| Compound | Space group | lab value | Theory | Remark | Result |
|---|---|---|---|---|---|
| Hf1 P1 S1 | P4/nmm | - | r2SCAN meta-GGA | - | atomic volume 17 A^3/atom |
| NaCuTe | P4/nmm | volume 22.73 Å³/atom (diffraction) | r2SCAN+rVV10 | - | atomic volume 22 A^3/atom |
| Cu2 Sc1 Y1 | Fm-3m | - | DFT (PBE) | - | calculated band-gap energy 0.0 eV |
| ThSe2 | Pnma | - | r2SCAN+rVV10 | - | net spin moment 0.0 μB per atom |
| Ca1 Cs1 F7 Hf1 | Imma | - | HSE06 hybrid DFT | - | calculated direct gap Eg^dir 7.70 eV |
| Cu4 Na1 Sb2(0001) slab | R-3m | - | r2SCAN meta-GGA | - | specific surface energy 0.3 J m-2 |
| As1 Ge9 | R3m | - | r2SCAN+rVV10 | - | net spin moment 0.0 μB per atom |
| B2SeS2 | I41md | - | r2SCAN+rVV10 | - | net spin moment 0.0 μB per atom |
| F1 N1 O4 Th3 | P3m1 | - | the Bethe-Salpeter equation (on r2SCAN's bands) | - | Bethe-Salpeter binding energy Eb of the first singlet exciton 0.659 eV; splitting between the lowest singlet and the lowest bright exciton 340 meV; total oscillator strength of the first bright excitonic transition 0.76 per nm³; f_osc (first bright exciton, optimal polarization) 1.1 per nm³; energy of the lowest singlet exciton relative to the lowest triplet 83.3 meV |
| K4 Lu9 Na5 O18 | C2/m | - | r2SCAN meta-GGA | - | net spin moment 0.0 μB per atom |
| 4H-SiC, doped with 10^17 cm⁻³ Ga, grown at 1425 °C with anion share 0.3 | - | - | Our DFT code (r2SCAN) | - | log10 of the hole concentration in cm⁻³ 16.60; common logarithm of the solubility per cubic centimeter 18.24; chemical-potential supersaturation -0.582 eV |
| Cu on Cu(100) at +2% strain, at 308 K and 0.001 ML/s | - | - | PBE barriers and bonds in kinetic Monte Carlo | - | log₁₀ of the island number density in cm⁻² 12.48; fraction of the seed layer still exposed at 1 ML 4.98 % |
| SnS, doped with 10^19.55 cm⁻³ Tl, grown at 550 °C with anion share 1 | - | - | VASP (PBEsol) | in holes, at the solubility limit | log₁₀ of the upper limit on doping in cm⁻³ 20.68 |
| 0.66-micron-thick Al₃InP₄ with 1E15/cm³ doping | - | - | VASP (mBJ) | an upper limit | decimal logarithm of the current density due to tunnelling at breakdown -20 A/cm² |
| kyawthuite (bismuth antimonate) | - | - | r2SCAN+rVV10 | - | density 8.48 g/cm³; formation energy with respect to competing phases -81 meV atom⁻¹; cohesive energy Ec 4.38 eV/atom |
| Al1 Li3 P2 | Cmce | - | r2SCAN meta-GGA | - | atomic volume 16 A^3/atom |